First-principles data

Crystal	Symmetry	Case	Method	Remark	Result	measured
Ba2ScTaO6	Pmm2	+3% uniaxial strain along [100]	B3LYP	-	calculated lowest direct bandgap 2.992 eV	unstrained Ba2ScTaO6 (Fm-3m): band gap = 4.66 eV (powder, diffuse reflectance)
NiCu2Zn	No. 123	-	PBE	-	heat of formation -0.12 eV per atom	-
LaAlTe3	No. 156	-	LDA	-	hole effective mass mh* harmonically averaged over directions 0.507 m₀	-
Co3GeSnS2	No. 166	magnetic moments reversed on every other (0001) plane	PBEsol	doubtful	total magnetic moment per atom 0.00 Bohr magnetons per atom	-
ordered In0.25Ga0.5Sc0.25N	No. 156	-	PBEsol	-	calculated band gap 0.99 eV	-
TiWGe	No. 189	at a pressure of 3 GPa	PET-OMAD-S (machine-learned potential)	-	volume per atom 15.2 Å^3/atom	-
molybdenum diselenide	-	2D sheet, -2.4% in-plane uniaxial strain perpendicular to the shortest lattice vector	PBEsol	without LO-TO splitting	highest phonon wavenumber at q = 0 (without LO–TO splitting) 358 cm^-1	-
In	I4/mmm	-	PBEsol	doubtful	volume per atom 25.7 Å^3/atom	volume = 25.49 Å³/atom (diffraction)
ScAlN2	Cm	-0.5% biaxial strain in the (010) plane	PBE	-	volume per atom 12.4 Å^3/atom	-
2H-silicon carbide	-	-	LDA	-	vt (polycrystal) 7.625 km s⁻¹; ΘD (elastic) 1153 K	SiC (3C, F-43m): Debye temperature = 1200 K (quoted as acoustic-phonon Debye temperature, approximate); SiC (phase not stated): transverse speed of sound = 7.54 km/s (ceramic, armour-grade tile, density 3.152 g/cm3, ultrasonic)
Ge2SbGaTe5	No. 156	+1.2% biaxial strain parallel to (0001)	rev-vdW-DF2	-	a 4.245 Å; unit-cell parameter c 16.53 Å; density 6.273 g/cm³; avg. NN distance rNN 2.940 Å; shortest Ga nearest-neighbour distance 2.800 Å; distance from gallium to the furthest atom in its first coordination sphere 3.100 Å	-
chalcopyrite magnesium silicon nitride	-	-3.6% biaxial strain parallel to (001)	PBEsol	without LO-TO splitting	highest phonon wavenumber at q = 0 (without LO–TO splitting) 880 cm^-1	unstrained MgSiN2 (wurtzite-derived orthorhombic, Pna21): highest zone-centre phonon = 1026 cm⁻¹ (powder, Raman)
2H-copper indium oxide	No. 194	+2.4% biaxial strain parallel to (0001)	PBE	-	strain energy per atom 8.477 meV per atom; average in-plane stress (tensile positive) 3.835 GPa	-
HfVGa4	No. 47	-	LDA	-	N(E) within ~0.2 eV of EF 0.594 states/eV per atom; spin polarisation near the Fermi level 15.97 %; largest on-site spin moment 0.613 μ_B	-
Ca2Cr2O5	No. 55	-1% biaxial strain parallel to (001)	r2SCAN	not the ground state	volume per atom 11.5 Å^3/atom	-
Cs2LiInCl6	No. 225	-	WC	-	calculated lowest direct bandgap 2.586 eV	-
Ba2Sb2O5	No. 14	-1% biaxial strain parallel to (001)	GLLB-SC	-	calculated band gap 3.21 eV	-
ordered Mg0.5Cd0.25Zn0.25Te	No. 6	-	PBEsol	doubtful	mean high-frequency relative permittivity 7.321	-
NaCu3O2	R-3m	-	PBE	-	electron band mass 2.66 m₀	-
TaNbN2	Amm2	-	PBEsol	-	N(E) within ~0.4 eV of EF 0.184 states/eV per atom	-
L12 Pt3In	Pm-3m	-1.6% biaxial strain in the (111) plane	PBE	-	volume per atom 16.4 Å^3/atom	unstrained Pt3In (Pm-3m): volume = 15.86 Å³/atom (diffraction)
CoNiAl2	No. 123	-3.6% biaxial strain parallel to (110)	EAM (force field)	-	strain energy per atom -21.07 meV per atom; average in-plane stress (tensile positive) 5.410 GPa	-
Cu2CoSnS4	Fmm2	-	SCAN	-	calculated band gap 0.18 eV	-
K5AuPSb	No. 186	-	LDA	-	heat of formation -0.45 eV per atom	-